DFT results

At the sX-LDA level, MgAg2GeSe4 (space group C2) shows a strong optical absorption onset E_onset at 10 μm⁻¹ of 2.344 eV, a reflectance at 589 nm of 25.13 %, an index of refraction n for 589 nm light of 2.985, an optical extinction coefficient at a wavelength of 589 nm of 0.264, an index of refraction n for 193 nm light of 2.457 and an optical extinction coefficient at a wavelength of 193 nm of 1.408.
According to DFT (r2SCAN), LaV2O6 (space group C2/m) (+3% equibiaxial strain in (010)) has a calculated Eg of 0.00 eV.
At the DFT (r2SCAN) level, CsTaAs2O8 (space group C2/m) (-0.5% equibiaxial strain in (010)) (remark: doubtful) shows a hole eff. mass (directional harmonic avg.) of 4.224 m0.
According to DFT-PBEsol, FeCoIn (space group P63/mmc) has a formation enthalpy of 0.22 eV/atom.
According to MS-PBEl, face-centered cubic metallic silver (-0.75% equibiaxial strain in (111)) has a calculated Eg of 0.00 eV. Experiment gives unstrained Ag (Fm-3m) a band gap of 0 eV (a metal, no gap).
According to PBEsol+SOC, wolframite-type nickel(II) molybdate (P = 20 GPa) has a net spin moment of 0.33 μB/atom.
According to HISS, In6GaSb7 (space group R3) has a mean atomic volume of 33.4 Å3/atom.
According to DFT-PBEsol, Ga3Al2N4P (space group R3m) has a mean atomic volume of 12.5 Å3/atom.
According to DFT-PBEsol, LiCuSO4 (space group I-4) has a static relative permittivity of 6.2.
According to PET-OMAD-S (machine-learned potential), Sc2RuAu (space group Pm-3m) has a formation enthalpy of -0.73 eV/atom.
At the TM level, Fe2Ni3Ge (space group P-3m1) (P = 4.5 GPa) shows a N(E) within ~0.4 eV of EF of 0.746 states/eV per atom, a spin polarization near the Fermi level of -35.61 % and a max. atomic spin moment ms of 2.708 μ_B.
According to DFT (LDA), TiCo7 (space group Fm-3m) (-2.25% (001) biaxial strain, out-of-plane dimension fixed) (remark: doubtful) has an E_strain of 17.82 meV per atom and a direction-averaged in-plane stress σip (positive for tension) of -10.66 GPa.